BaMn2Sb2 [I4/mmm] / r2SCAN+rVV10 / formation energy -0.74 eV/atom
CoGaGe₂ [Cmcm] / r2SCAN meta-GGA / formation energy 0.15 eV/atom
Al8TaNb7O32 [P2] / r2SCAN meta-GGA / formation energy -3.09 eV/atom
BeCN₂ [P6₃cm] / r2SCAN meta-GGA / formation energy -0.60 eV/atom
hexagonal Bi₂Ge₂Te₅ / r2SCAN+D4 / formation energy -0.15 eV/atom; vs experiment: formation enthalpy -210 kJ/mol (powder, 298 K, EMF of concentration cells)
NaMnGe [P4/nmm] / r2SCAN meta-GGA / formation energy -0.18 eV/atom
Nb₃SbS₆ [P6̄m2] / r2SCAN+rVV10 / formation energy -1.09 eV/atom
strontium silicofluoride [R3̄] / r2SCAN meta-GGA / formation energy -3.78 eV/atom